Computed values

- ordered W0.5Mo0.5Te2 (Pmn2_1, #31): optB88-vdW (remark: doubtful: it includes the strain energy of another functional's geometry) heat of formation 0.0 eV per atom
- ordered NbMoSe0.5S2.5 (Pm, #6): GGA-PBE heat of formation -0.9 eV per atom
- BiSbSeTe2 (P2/m, #10), 2D sheet, 1-layer slab: PBE+D3(BJ) heat of formation -0.2 eV per atom
- CMgSnTe (R3m, #160): GGA-PBE heat of formation 0.3 eV per atom
- titanium monosilicide (Fm-3m, #225): SevenNet-0 (machine-learned potential) heat of formation -0.5 eV per atom; vs measured: TiSi (orthorhombic, Pnma): formation enthalpy = -39.2 kcal/mol
- ordered PtGe0.5Si0.5 (Pmn2_1, #31): GGA-PBE (remark: doubtful: it includes the strain energy of another functional's geometry) heat of formation -0.5 eV per atom
- Hf3ZrSSe7 (Cm), sheet, 1 layer: GGA-PBE (remark: doubtful: it includes the strain energy of another functional's geometry) heat of formation -1.4 eV per atom
- Pt3NiAl6 intermetallic (P3m1, #156): GGA-PBE heat of formation -0.9 eV per atom
- MnCo3Pt2Ni2 intermetallic (C2/m, #12): GGA-PBEsol heat of formation -0.1 eV per atom
- Al12As9P2Sb (Pm, #6): LDA (remark: doubtful: it includes the strain energy of another functional's geometry) heat of formation -0.4 eV per atom
- antifluorite lithium sulphide: PET-MAD-S 1.6 (machine-learned potential) heat of formation -1.5 eV per atom; vs measured: formation enthalpy = -441.4 kJ/mol (298 K)
- ordered Sc3Ga0.5Al1.5BN6 (P31m, #157): GGA-PBE (remark: doubtful: it includes the strain energy of another functional's geometry) heat of formation -1.2 eV per atom
- Ge2S5Sc2 (P-3m1, #164), 2D sheet, 1-layer slab: PET-MAD-S 1.6 (machine-learned potential) (remark: doubtful: it includes the strain energy of another functional's geometry) heat of formation -1.3 eV per atom
- RbCl (Pm-3m): PBEsol+D3 heat of formation -2.3 eV per atom; vs measured: RbCl (Fm-3m): formation enthalpy = -435.4 kJ/mol (298 K)
- Ni3Al4 intermetallic (C2/m, #12): MACE-MPA-0 (machine-learned potential) heat of formation -0.5 eV per atom
- ordered Ge0.5Sn0.5O2 (P2_1/c, #14): MACE-MPA-0 (machine-learned potential) heat of formation -1.8 eV per atom
- δ-AuSn: GGA-PBE heat of formation -0.2 eV per atom; vs measured: formation enthalpy = -30.5 kJ/mol (hexagonal, 298 K)
- niobium monocarbide (P6_3/mmc, #194): GGA-PBE heat of formation -0.5 eV per atom; vs measured: NbC (Fm-3m): formation enthalpy = -134.9 kJ/mol (298 K)
- ordered Sb2Se0.5Te2.5 (C2/m, #12): GGA-PBE heat of formation -0.2 eV per atom
- Pt3TeSe3S2 (R3): GGA-PBEsol heat of formation -0.4 eV per atom
- Ti4Si3Ge (Cmmm): MS2 (remark: doubtful: it includes the strain energy of another functional's geometry) heat of formation -0.5 eV per atom
- ordered Sn2SbBr0.75Cl0.25 (R-3m, #166): GGA-PBE heat of formation -0.3 eV per atom
- VTaC2 (vanadium tantalum carbide) (P4/mmm, #123): GGA-PBEsol heat of formation -0.5 eV per atom
- Ni3Sn2Sb2 (C2/m): r²SCAN (remark: doubtful: it includes the strain energy of another functional's geometry) heat of formation -0.1 eV per atom
- AlAs2In5Sb4 (Pm, #6): r2SCAN+D3(BJ) (remark: doubtful: it includes the strain energy of another functional's geometry) heat of formation -0.3 eV per atom
- BaSrBi5Sb (P4/mmm): r²SCAN (remark: doubtful: it includes the strain energy of another functional's geometry) heat of formation -0.5 eV per atom
- Au2In2SnSb (Amm2): SCAN (remark: doubtful: it includes the strain energy of another functional's geometry) heat of formation -0.2 eV per atom
- Ga3AlIn2N6 (P31m): r²SCAN heat of formation -0.6 eV per atom
- Ti2Pt3Se10 (titanium platinum selenide) (P-3m1, #164): PBE+D3(BJ) heat of formation -0.7 eV per atom
- LaYCo2O6 (lanthanum yttrium cobalt oxide) (R32, #155): GGA-PBE heat of formation -2.4 eV per atom
- nickeline (NiAs) (P63/mmc): vdW-DF-cx (remark: doubtful: it includes the strain energy of another functional's geometry) heat of formation -0.3 eV per atom; vs measured: formation enthalpy = -72 kJ/mol, or -0.373 eV/atom (hexagonal, 298 K)
- BiGeSbTe4 (P2_1/m, #11), 2D sheet, 1-layer slab: rev-vdW-DF2 heat of formation -0.1 eV per atom